First-principles data

ordered Zr$_{0.5}$Ti$_{0.5}$Mo$_{2}$N$_{3}$ (P$\bar{3}$m1, No. 164); PW91; average volume per atom 10.4 Å3/atom
ordered RuGe$_{0.5}$Si$_{0.5}$ (P2$_{1}$, No. 4), +0.75% strain applied along the [010] axis; PET-OMat-S (machine-learned potential); average volume per atom 14.0 Å3/atom
V3Hf2Ta3C8 (Pm); PBEsol; average volume per atom 10.6 Å3/atom
WMo$_{6}$C$_{7}$ (P$\bar{6}$m2, No. 187), under 2 GPa; PBEsol; average volume per atom 10.1 Å3/atom
ordered Zr$_{0.5}$Hf$_{0.5}$C (Pmmn, No. 59); MACE-MPA-0 (machine-learned potential); average volume per atom 12.9 Å3/atom
KI (Fm-3m), at 4 GPa; r2SCAN; average volume per atom 36.6 Å3/atom [measured: KI (Fm-3m) at ambient pressure: volume 43.78 Å³/atom (diffraction)]
SrTaNb$_{2}$O$_{6}$ (Amm2, No. 38); PET-MAD-S 1.6 (machine-learned potential); average volume per atom 12.7 Å3/atom
ordered InGa$_{0.5}$Al$_{0.5}$Se$_{3}$ (P$\bar{6}$m2, No. 187); PBE; average volume per atom 25.4 Å3/atom
AgSn$_{8}$Sb (C222, No. 21); PBE; average volume per atom 28.8 Å3/atom
SrFe$_{2}$ZrO$_{6}$ (P4/mmm, No. 123), under 3 GPa; SevenNet-0 (machine-learned potential); average volume per atom 11.4 Å3/atom
MnSiCl$_{6}$ (R3, No. 146); LDA; average volume per atom 20.9 Å3/atom
Li$_{2}$MgSnGe$_{2}$ (R3m, No. 160); PET-OMat-S (machine-learned potential); average volume per atom 21.5 Å3/atom
Ti$_{5}$Nb (Pmm2, No. 25), (001)-plane biaxial strain: -3%; PBEsol; average volume per atom 16.1 Å3/atom
chalcopyrite magnesium silicon nitride; PBEsol; average volume per atom 10.6 Å3/atom
B1 potassium chloride, under 8 GPa; optB88-vdW; average volume per atom 24.5 Å3/atom [measured: KCl (Fm-3m) at ambient pressure: volume 30.94 Å³/atom (diffraction)]
ordered HTa$_{0.5}$Nb$_{0.5}$O$_{3}$ (R3, No. 146); MACE-MPA-0 (machine-learned potential); average volume per atom 9.3 Å3/atom
Cd$_{6}$SSe$_{5}$ (P3m1, No. 156); PBE; average volume per atom 29.3 Å3/atom
Na$_{2}$MnO$_{3}$ (C2/m, No. 12); CHGNet 0.3.0 (machine-learned potential) (remark: not the ground state); average volume per atom 10.9 Å3/atom
carbon dioxide (C222$_{1}$, No. 20); PET-OMat-S (machine-learned potential); average volume per atom 8.1 Å3/atom [measured: CO2 (Pa-3): volume 14.82 Å³/atom (150 K, diffraction)]
ordered Ge$_{1.5}$Si$_{1.5}$N$_{4}$ (R3, No. 146), (0001)-plane biaxial strain: -3.6%; PBE; average volume per atom 10.1 Å3/atom
W2Mo2Se7Te (Pm), +1% biaxial strain in the (001) plane; GFN1-xTB (tight binding); average volume per atom 19.7 Å3/atom
ordered Ba$_{0.5}$Sr$_{0.5}$TiO$_{3}$ (P4/mmm, No. 123); PBE; average volume per atom 12.7 Å3/atom
ordered Sn$_{0.5}$Ge$_{0.5}$S$_{0.5}$Se$_{0.5}$ (Pmc2$_{1}$, No. 26); PBEsol; average volume per atom 22.7 Å3/atom
tantalum pentoxide (I4/mmm, No. 139); MACE-MPA-0 (machine-learned potential); average volume per atom 19.0 Å3/atom [measured: Ta2O5 (Pmmm): volume 12.73 Å³/atom (diffraction)]
SrAl$_{2}$Se$_{4}$ (Cccm, No. 66); PBEsol; average volume per atom 26.0 Å3/atom
MgAs$_{2}$O$_{6}$ (P$\bar{4}$2$_{1}$m, No. 113); PBEsol; average volume per atom 9.9 Å3/atom
m-zirconia; PBEsol; average volume per atom 11.6 Å3/atom [measured: volume 11.72 Å³/atom (diffraction)]
Cu2ScGaO4 (P-3m1); MACE-MPA-0 (machine-learned potential); average volume per atom 12.4 Å3/atom
ordered Zn$_{0.5}$Cd$_{0.5}$Te (P$\bar{4}$m2, No. 115); bond-order (force field); average volume per atom 30.6 Å3/atom
SnOS (P2$_{1}$3, No. 198); PBE; average volume per atom 16.3 Å3/atom
Li$_{2}$BaTa$_{2}$O$_{7}$ (I4/mmm, No. 139); r²SCAN+rVV10; average volume per atom 11.9 Å3/atom
ε-dititanium nitride (P4$_{2}$/mnm, No. 136); MACE-MPA-0 (machine-learned potential); average volume per atom 12.3 Å3/atom [measured: volume 12.37 Å³/atom (diffraction)]